* NiCs2Se16 (#117): r²SCAN+rVV10 shear modulus 11 GPa, E 28 GPa
* SnNiLi2 (#216), spin-orbit: if heavy: the Boltzmann equation for a metal (r²SCAN, scaled by Ziman's formula, with PBEsol's spin-orbit correction) phonon-limited resistivity at 77 K from the Ziman formula (r2SCAN, including any spin-orbit correction) 1.15 micro-ohm cm
* ThBeO3 (#221): r²SCANh E_form -3.3 eV per atom
* Zn2PI (#33): HSE06 hybrid DFT calculated minimum direct energy gap 2.95 eV
* ordered GaTa0.5Nb1.5O6 (#12): r2SCAN meta-GGA shear modulus 108 GPa, E 281 GPa
* WTa2Dy2CaN6 (021) (#62): r2SCAN meta-GGA work function φ 2.5 eV
* BaGaAlO4 (P63), temperature: 600: Boltzmann equation in the hybrid HSE06 average fractional linewidth Γ/ω at T = 600 K from the HSE06 phonon BTE 26.79 %
* ZnTeO4 (#65), temperature: 300: Boltzmann equation in PET-MAD, on a structure that the potential relaxed and DFT didn't orientationally averaged κ_ph at T = 300 K from the BTE with MLIP force constants 15.64 W/(m·K), lattice contribution to the thermal conductivity at 300 K, maximum over all directions (Boltzmann transport, machine-learnt potential) 26.09 W/(m·K), lowest principal lattice thermal conductivity (LTC) at 300 K from a phonon BTE calculation with a machine learning potential (MLP) 5.27 W/(m·K), max-to-min anisotropy ratio of the phonon thermal conductivity at 300 K from BTE calculations with a machine-learned force field 4.95, direction-averaged LTC in the isotopically pure limit at 300 K (MLP-based phonon BTE) 16.04 W/(m·K), mean ratio of phonon linewidth to phonon frequency at 300 K from the Boltzmann equation with MLIP force constants 1.87 %
* ordered BeGe0.5Si0.5N2 (114) (#115): r2SCAN meta-GGA ionisation energy 6.3 eV
* Zn3Sc8B12 (#44): r2SCAN meta-GGA ρ 4.23 g cm⁻³, formation energy with respect to competing phases 43 meV per atom, atomization energy per atom 5.58 eV per atom, density of states at the Fermi energy 0.30 per eV per atom
* boron antimonide (BSb) (#216), temperature: 300, carriers: electrons, doping: 19: r2SCAN meta-GGA POP share of the total electron scattering rate at 300 K (pure crystal) 17 %, inverse electron lifetime due to polar phonons in the impurity-free crystal at 300 K 0.8 per ps, electron deformation potential 4.3 eV, optical dielectric constant (AMSET input) 10.8, AMSET input static dielectric constant ε_0 11.4, effective energy of the polar optical phonons 76 meV
* Ir5Fe (111) (#65): r2SCAN meta-GGA surface formation energy 2.8 J m-2
* Co3Fe (#194): r2SCAN meta-GGA ρ 8.74 g cm⁻³, formation energy with respect to competing phases 173 meV per atom, atomization energy per atom 4.63 eV per atom, density of states at the Fermi energy 1.17 per eV per atom
* VCu3TeS3 (#160), temperature: 300, grain: 50: r²SCAN+rVV10 lattice contribution to the c-axis thermal conductivity at 300 K from Boltzmann transport theory at the r2SCAN level 9.46 W/(m·K), κ_lat of a polycrystal with 50 nm grains normalised to the single-crystal value (vdW-corrected r2SCAN, T = 300 K) 32 %
* nickel monogermanide (NiGe) (#63): G₀W₀@r²SCAN excited-electron lifetime at 2 eV from one-shot GW 10.5 fs, G₀W₀ IMFP for 2 eV electrons 10.3 nm, G₀W₀ IMFP for 5 eV electrons 2.3 nm, G0W0 hole lifetime at 2 eV 5.6 fs, G0W0 hole inelastic mean free path at 2 eV 0.8 nm
* In3GeTe4 (#166): r²SCAN+rVV10 volume 29 Å3/atom
* NbTe3I (#2): r²SCAN+rVV10 bulk modulus B 16 GPa
* Sc2NiIn (Fm-3m), (331) surface, no spin: DFT (PBEsol) surface formation energy 1.2 J m-2
* TiGaCu3Se4 (#215): HSE06 hybrid DFT E_form -0.6 eV per atom
* monoclinic tungsten(IV) oxide (011) (#14): r2SCAN meta-GGA work function φ 3.3 eV; vs measured: WO2 (P21/c): work function = 4.95 eV
* RuV (#51): r2SCAN meta-GGA volume 13 Å3/atom; vs measured: RuV (Pm-3m): volume = 13.50 Å³/atom (diffraction)
* MoO2F2 (P-3): r2SCAN meta-GGA volume 16 Å3/atom
* NaNiO2 (C2/m): r²SCAN+U wavenumber of the softest optical mode at Γ across the two spin configurations 130 1/cm, spin-phonon shift Δω_s-ph at q = 0 18 1/cm
* GaIn2O4 (#227): r2SCAN meta-GGA volume 13 Å3/atom
* Ni2ZnO4 (#141): r²SCAN+U E_form -1.2 eV per atom
* tantalum orthoborate (TaBO4) (#141), temperature: 300, mass of: Ta, mass: 92.9: Boltzmann equation in the hybrid HSE06, with Ta's mass set to 92.9 average lattice thermal conductivity at 300 K from the Boltzmann transport equation (HSE06, mass of one element changed) 49.82 W/(m·K), κ_L along the highest-κ_L direction with one element's mass modified (BTE, HSE06, 300 K) 59.30 W/(m·K), HSE06 Boltzmann-transport lattice thermal conductivity κ_l along the poorest-conducting direction at 300 K after mass substitution on one element 45.08 W/(m·K), ratio of maximum to minimum directional lattice thermal conductivity at 300 K from the Boltzmann transport equation with HSE06 and a modified atomic mass for one element 1.32, isotopically pure κ_lat at 300 K (orientational average, phonon BTE, HSE06, mass substitution on one element) 50.06 W/(m·K), mean frequency-normalised phonon broadening at 300 K from HSE06 Boltzmann transport with one element's atomic mass artificially changed 0.57 %
* V7Fe17Ga4Al4 (I4/mmm): r2SCAN meta-GGA (remark: the magnetic order is undecided) net magnetic moment μ 0.1 μB per atom
* ordered Hg0.5Cd1.5InAsS2 (21-3) (#6): r2SCAN meta-GGA surface formation energy 0.5 J m-2
* NbDy2NaO6 (#14): r²SCAN+rVV10 volume 12 Å3/atom
* MoSnO4 (#14): r2SCAN meta-GGA spectral bandwidth of optical hyperbolicity 0.25 eV, chroma C* 11, CIE 1976 lightness (L*) 41, CIELAB a* 2, b* component in CIE L*a*b* color space -10, lowest plasma energy ħω_p over all polarisations 0.07 eV
* BiVTeO6 (P-421m): r2SCAN meta-GGA E_form -1.6 eV per atom
* HfCeSbO6 (#149): HSE06 hybrid DFT volume 14 Å3/atom